Calculations on wurtzite zinc telluride (P63mc, no. 186) (+1% biaxial strain parallel to (0001)) with Stillinger-Weber (force field) yield a mean atomic volume of 28.7 Å³/atom. When unstrained ZnTe (P63mc) is measured, the volume is 27.59 Å³/atom (diffraction).
With r2SCAN meta-GGA, we obtain for CaLaTi2O6 (Fm-3m, no. 225) (at 4.5 gigapascals) a mean atomic volume of 11.6 Å³/atom.
Calculations on Ti4FeS8 (F-43m) with PET-OMat-S (machine-learned potential) yield a mean atomic volume of 19.1 Å³/atom. In experiments on Ti4FeS8 (C2/m), the volume is 17.82 Å³/atom (diffraction).
With rigid-ion Morse (force field), we obtain for barium tin oxide (I4/m, no. 87) a mean atomic volume of 16.7 Å³/atom. When BaSnO3 (Pm-3m) is measured, the volume is 13.87 Å³/atom (diffraction).
With DFT (PBE), we obtain for ordered Zr0.5Hf0.5O2 (P-4m2, no. 115) a mean atomic volume of 11.4 Å³/atom.
With DFT (PBEsol), we obtain for tetrairon nitride (Pm-3m, no. 221) a mean atomic volume of 10.0 Å³/atom. Experimentally, Fe4N (P-43m) has a volume of 10.89 Å³/atom (diffraction).
With DFT (PBE), we obtain for ordered Na0.5Li0.5S (P3m1, no. 156) (P3m1 atomic arrangement with 50% mixed pairs) a mean atomic volume of 19.8 Å³/atom.
With PBE+D3(BJ), we obtain for LiBi8InTe14 (P2/m, no. 10) (uniaxially strained by -4.5% along [010]) a mean atomic volume of 31.7 Å³/atom.
Calculations on TiWCu3Ni3 (Pmm2, no. 25) with PET-OMat-S (machine-learned potential) yield a mean atomic volume of 12.6 Å³/atom.
With DFT (PBEsol), we obtain for Pt3Cu (Cmmm, no. 65) a mean atomic volume of 14.2 Å³/atom.
Calculations on wurtzite CdTe (P63mc) with BLYP yield a mean atomic volume of 38.4 Å³/atom. Experiment gives CdTe (F-43m) a volume of 34.01 Å³/atom (diffraction).
Calculations on TiSnO4 (Pnc2, no. 30) with rSCAN yield a mean atomic volume of 11.1 Å³/atom.
With SCAN, we obtain for wurtzite Si0.5Ge0.5 (P63mc, no. 186) a mean atomic volume of 21.3 Å³/atom.
With DFT (PBE), we obtain for Ca3Fe3Sb4 (Fdd2, no. 43) a mean atomic volume of 23.9 Å³/atom.
With r2SCAN meta-GGA, we obtain for CaSrSn2Se6 (Fm-3m, no. 225) a mean atomic volume of 29.1 Å³/atom.
With MACE-MPA-0 (machine-learned potential), we obtain for ordered Co2Si0.75Ge0.25 (Pm, no. 6) a mean atomic volume of 10.9 Å³/atom.
With DFT (PBE), we obtain for Ni3In2S2 shandite (uniaxially strained by -1.5% along [0001]) a mean atomic volume of 16.5 Å³/atom.
Calculations on Ti2ReMoS8 (P3m1, no. 156) with PBE+D3(BJ) yield a mean atomic volume of 17.7 Å³/atom.
With PET-OMat-S (machine-learned potential), we obtain for MoMn2Si (Fm-3m, no. 225) a mean atomic volume of 12.1 Å³/atom.
With PBE+D3(BJ), we obtain for CdI2-type tin(IV) selenide a mean atomic volume of 25.6 Å³/atom. Experiment gives it a volume of 25.64 Å³/atom (diffraction).
Calculations on ScInO3 (R32, no. 155) (+1% biaxial strain parallel to (0001)) with DFT (PBE) yield a mean atomic volume of 12.9 Å³/atom.
With PET-OMat-S (machine-learned potential), we obtain for Lu2FeCoC2 (Pmmm, no. 47) a mean atomic volume of 14.3 Å³/atom.
Calculations on Fe6Co (C2/m, no. 12) (uniaxially strained by -1.5% along [001]) with PET-OMat-S (machine-learned potential) yield a mean atomic volume of 11.4 Å³/atom.
With PET-MAD-S 1.6 (machine-learned potential), we obtain for α-tantalum hemicarbide (-2.4% biaxial strain parallel to (0001)) a mean atomic volume of 13.4 Å³/atom. In experiments on unstrained Ta2C (P-3m1), the volume is 13.77 Å³/atom (293 K, diffraction).
Calculations on ordered Si0.5Sn0.5 (R3m, no. 160) with r2SCAN meta-GGA yield a mean atomic volume of 27.2 Å³/atom.
With vdW-DF, we obtain for Li5Sn7 (I4mm, no. 107) a mean atomic volume of 24.8 Å³/atom.
Calculations on In2Ga2Sb3As (R3m, no. 160) with rev-vdW-DF2 yield a mean atomic volume of 31.6 Å³/atom.
With DFT (PBEsol), we obtain for TaNb3O8 (C2/m) (at 10 GPa) a mean atomic volume of 11.2 Å³/atom.
With DFT (PBEsol), we obtain for NaCrSe2 (R-3m) (-1.5% uniaxial strain along [1-100]) a mean atomic volume of 20.0 Å³/atom. In experiments on unstrained NaCrSe2 (R-3m), the volume is 20.50 Å³/atom (300 K, diffraction).
Calculations on fluorite-type PtSn2 (Fm-3m) with WC yield a mean atomic volume of 22.4 Å³/atom. Experimentally, it has a volume of 22.19 Å³/atom (diffraction).
With SevenNet-0+D3(BJ) (machine-learned potential), we obtain for SnGeSi2O8 (Cmm2, no. 35) a mean atomic volume of 9.4 Å³/atom.
Calculations on Li7Mn4IrO12 (C2, no. 5) with MACE-MPA-0 (machine-learned potential) yield a mean atomic volume of 9.4 Å³/atom.